Calculated properties

Within r²SCAN, Bi2Ti2O7 (bismuth pyrotitanate) (No. 227) (remark: has imaginary modes) is found to have an electronic permittivity of 7.43, a refractive index of 2.73, a birefringence of 0.000, a reflectance below the gap of 0.215, an electronic polarisability of 22.4 Å³ per formula unit and a highest polar longitudinal frequency of 643 cm-1.
SrCa2WN4 (No. 61) was studied in r²SCAN, where its electronic permittivity equals 4.89, its ionic permittivity equals 8.39, its refractive index equals 2.21, its birefringence equals 0.038, its reflectance below the gap equals 0.142 and its electronic polarisability equals 18.0 Å³ per formula unit.
Within r²SCAN, Ca2AlTiSi2O9F (No. 1) is found to have an electronic permittivity of 3.25, an ionic permittivity of 8.63, a refractive index of 1.80, a birefringence of 0.092, a reflectance below the gap of 0.082 and an electronic polarisability of 18.3 Å³ per formula unit.
Within r²SCAN, NbO(PO4) (niobium oxide phosphate) (No. 33) is found to have an electronic permittivity of 3.85, an ionic permittivity of 24.8, a refractive index of 1.96, a birefringence of 0.107, a reflectance below the gap of 0.105 and an electronic polarisability of 11.8 Å³ per formula unit.
Within r2SCAN+U and HSE06, Co2VO3(PO4) (No. 8) is found to have an electronic permittivity of 3.99, an ionic permittivity of 7.98, a refractive index of 2.00, a birefringence of 0.058, a reflectance below the gap of 0.111 and an electronic polarisability of 14.9 Å³ per formula unit.
Within r2SCAN+U and HSE06, Ba2Ni(BO3)2 (No. 12) is found to have an electronic permittivity of 3.40, an ionic permittivity of 7.56, a refractive index of 1.84, a birefringence of 0.126, a reflectance below the gap of 0.088 and an electronic polarisability of 14.4 Å³ per formula unit.
BaCdSbF (P4/nmm) was studied in HSE, where its electronic permittivity equals 7.82, its refractive index equals 2.80, its birefringence equals 0.682, its reflectance below the gap equals 0.224 and its electronic polarisability equals 16.9 Å³ per formula unit.
Within HSE, Sr4V2O9 (No. 165) is found to have an electronic permittivity of 3.98, a refractive index of 1.99, a birefringence of 0.031, a reflectance below the gap of 0.110 and an electronic polarisability of 25.3 Å³ per formula unit.
Ba2CoSbO6 (No. 139) was studied in r2SCAN+U and HSE06, where its electronic permittivity equals 4.96, its ionic permittivity equals 19.5, its refractive index equals 2.23, its birefringence equals 0.239, its reflectance below the gap equals 0.145 and its electronic polarisability equals 18.2 Å³ per formula unit.
BaTiV2O8 (No. 12) was studied in HSE, where its electronic permittivity equals 3.86, its refractive index equals 1.96, its birefringence equals 0.123, its reflectance below the gap equals 0.106 and its electronic polarisability equals 21.4 Å³ per formula unit.
KV3O8 (potassium trivanadate) (No. 11) was studied in HSE, where its electronic permittivity equals 3.90, its refractive index equals 1.98, its birefringence equals 0.395, its reflectance below the gap equals 0.107 and its electronic polarisability equals 18.8 Å³ per formula unit.
Sr3GeS4 (No. 31) was studied in HSE, where its electronic permittivity equals 5.06, its refractive index equals 2.25, its birefringence equals 0.078, its reflectance below the gap equals 0.148 and its electronic polarisability equals 28.9 Å³ per formula unit.
Ag2PdCl4 (Cmce) was studied in r²SCAN, where its electronic permittivity equals 4.76, its ionic permittivity equals 5.82, its refractive index equals 2.18, its birefringence equals 0.048, its reflectance below the gap equals 0.138 and its electronic polarisability equals 22.0 Å³ per formula unit.
CaSn2O4 (No. 74) was studied in HSE, where its electronic permittivity equals 4.46, its refractive index equals 2.11, its birefringence equals 0.084, its reflectance below the gap equals 0.128 and its electronic polarisability equals 13.8 Å³ per formula unit.
Within PBEsol+U, Ca6VO8 (No. 139) (remark: has imaginary modes) is found to have an electronic permittivity of 3.99, a refractive index of 2.00, a birefringence of 0.011, a reflectance below the gap of 0.111, an electronic polarisability of 24.3 Å³ per formula unit and a highest polar longitudinal frequency of 599 cm-1.
Within r²SCAN, AgScS2 (P-3m1) is found to have an electronic permittivity of 8.91, an ionic permittivity of 16.4, a refractive index of 2.99, a birefringence of 0.040, a reflectance below the gap of 0.248 and an electronic polarisability of 13.3 Å³ per formula unit.
Li2ZnI4 (Pnma) was studied in HSE, where its electronic permittivity equals 3.93, its refractive index equals 1.98, its birefringence equals 0.050, its reflectance below the gap equals 0.109 and its electronic polarisability equals 25.6 Å³ per formula unit.
Within r2SCAN+U+rVV10 and HSE06, Tl2Ni(H2P2O7)2·2H2O (P-1) is found to have an electronic permittivity of 2.69, an ionic permittivity of 5.27, a refractive index of 1.64, a birefringence of 0.027, a reflectance below the gap of 0.059 and an electronic polarisability of 30.1 Å³ per formula unit.
K3MnH5 (No. 140) was studied in HSE, where its electronic permittivity equals 2.84, its refractive index equals 1.69, its birefringence equals 0.011, its reflectance below the gap equals 0.065 and its electronic polarisability equals 15.0 Å³ per formula unit.
Within r²SCAN, Ho2O2(SO4) (holmium oxysulfate) (No. 15) is found to have an electronic permittivity of 3.53, an ionic permittivity of 9.46, a refractive index of 1.88, a birefringence of 0.080, a reflectance below the gap of 0.093 and an electronic polarisability of 11.3 Å³ per formula unit.
PbSc2S4 (No. 62) was studied in r²SCAN, where its electronic permittivity equals 8.53, its ionic permittivity equals 43.4, its refractive index equals 2.92, its birefringence equals 0.034, its reflectance below the gap equals 0.240 and its electronic polarisability equals 25.9 Å³ per formula unit.
Within r²SCAN, monoclinic HfO2 (P21/c) is found to have an electronic permittivity of 4.54, an ionic permittivity of 13.1, a refractive index of 2.13, a birefringence of 0.083, a reflectance below the gap of 0.130 and an electronic polarisability of 4.47 Å³ per formula unit. Measurements on HfO2 (monoclinic, P21/c) find a refractive index of 2.01 (film, at 550 nm, spectroscopic ellipsometry). Measurements on HfO2 (phase not stated) find an electronic permittivity of 4 (from refractive index squared).
filled skutterudite ThOs4As12 was studied in HSE, where its electronic permittivity equals 19.8, its refractive index equals 4.45, its birefringence equals 0.000, its reflectance below the gap equals 0.401 and its electronic polarisability equals 64.6 Å³ per formula unit.
BaAgAuGeS4 (C2) was studied in HSE, where its electronic permittivity equals 5.81, its refractive index equals 2.41, its birefringence equals 0.204, its reflectance below the gap equals 0.171 and its electronic polarisability equals 28.2 Å³ per formula unit.